DFT results

We ran rev-vdW-DF2 on tetragonal Ba<sub>2</sub>ZrTiO<sub>6</sub> in P4/mmm, #123 and found that its calculated lowest direct band-gap energy E<sub>dir</sub> is 2.261 eV.
We ran RPBE on ScAlO3 in C2/m and found that its calculated lowest direct band-gap energy E<sub>dir</sub> is 4.296 eV.
We ran HSE06@PBE on trigonal ordered Cd<sub>0.5</sub>Zn<sub>0.5</sub>S in P3m1, #156 (under biaxial strain of +2% in the (0001) plane, other dimensions fixed) and found that its calculated lowest direct band-gap energy E<sub>dir</sub> is 2.355 eV.
In experiments on Mg0.5Zn0.5O (alloy, P63mc), the band gap is 4.5 eV (film). When trigonal ordered Mg<sub>0.5</sub>Zn<sub>0.5</sub>O in P3m1, #156 is calculated with rSCAN, the calculated lowest direct band-gap energy E<sub>dir</sub> is 2.234 eV.
We ran HSE06@PBE on a two-dimensional crystal of CaCl<sub>2</sub> and found that its calculated lowest direct band-gap energy E<sub>dir</sub> is 7.745 eV.
When hexagonal Li<sub>3</sub>N in P6/mmm, #191 (under biaxial strain of +2% in the (0001) plane, other dimensions fixed) is calculated with GW (G0W0 from PBE), the calculated lowest direct band-gap energy E<sub>dir</sub> is 1.903 eV.
When a two-dimensional crystal of HfPtSSe<sub>3</sub> (biaxial strain ε<sub>∥</sub> = +2%) is calculated with PBE, the calculated lowest direct band-gap energy E<sub>dir</sub> is 1.111 eV.
We ran LDA on CdZnSeTe in P3m1 and found that its calculated lowest direct band-gap energy E<sub>dir</sub> is 0.736 eV.